Calculations on Na3TaF8 [C2/c] (+1% biaxial strain in the (100) plane) with hybrid DFT (HSE06) yield a calculated minimum direct energy gap of 7.154 eV.

Calculations on V2O5 [Pbam] with hybrid DFT (HSE06) yield a calculated minimum direct energy gap of 2.563 eV. Measurements on V2O5 (Pmmn) find a smallest direct gap of 2.3 eV (powder, diffuse reflectance).

Calculations on C$_{16}$H$_4$I$_4$N$_4$ [No. 2] with HSE06+D3 yield a calculated minimum direct energy gap of 2.207 eV and an orientationally averaged effective hole mass (harmonic average) of 1.069 m_e.

With HSE06@PBE, we obtain for a 2D slab of O2 Pt1 (lattice fixed to that of SnO$_2$) a calculated minimum direct energy gap of 3.638 eV.

With PBEsol+D3, we obtain for Mg3 Pb3 S1 Se5 [No. 156] a calculated minimum direct energy gap of 0.965 eV.

Calculations on Al1 La1 Se2 [No. 8] (P = 3 GPa) with hybrid DFT (HSE06) (remark: doubtful) yield a calculated minimum direct energy gap of 1.021 eV.

With PBE0-1/3, we obtain for F12 Hf1 Sr2 Zr1 [No. 21] a calculated minimum direct energy gap of 10.70 eV.

With PBE0, we obtain for F2 O9 Pb2 Ti4 [No. 12] (+1% (010) biaxial strain) a calculated minimum direct energy gap of 4.771 eV.

With HSE06+D3, we obtain for In3GaSe4 [R3m] (+1% biaxial strain in the (0001) plane) a calculated minimum direct energy gap of 1.012 eV, an E$_{strain}$ of 1.328 meV/atom and a direction-averaged in-plane stress σ$_{ip}$ (positive for tension) of 0.807 GPa.

With HSE06@PBE, we obtain for Al1 Ga1 S4 Zn1 [No. 82] (P = 2 GPa) a calculated minimum direct energy gap of 4.147 eV.

With hybrid DFT (HSE06), we obtain for LaTaO4 [Pbca] (+1.2% biaxial strain in the (001) plane) a calculated minimum direct energy gap of 4.231 eV, an orientationally averaged effective hole mass (harmonic average) of 0.908 m_e, an E$_{strain}$ of 3.921 meV/atom and a direction-averaged in-plane stress σ$_{ip}$ (positive for tension) of 3.459 GPa.

With hybrid DFT (HSE06), we obtain for Ni2In-type SrF$_2$ (P = 12 GPa) a calculated minimum direct energy gap of 9.002 eV and a median ħω of optical transitions of 17.38 eV.